| Crystal | Space group | System | Functional | Cell volume per atom [Å3/atom] | measured |
|---|---|---|---|---|---|
| CGe2Si2 | Cm, no. 8 | - | PET-OMAD-S (machine-learned potential) | 16.5 | - |
| GeSi2Sn | P3m1, no. 156 | +2.4% biaxial strain in the (11-20) plane | GFN1-xTB (tight binding) | 25.4 | - |
| ilmenite-type manganese metagermanate | R-3, no. 148 | - | PBE+U | 11.0 | MnGeO3 (Pbca): volume = 12.07 Å³/atom (diffraction) |
| CdTe5Zn4 | I-4m2, no. 119 | +1.5% biaxial strain in the (001) plane | MACE-MPA-0 (machine-learned potential) | 31.5 | - |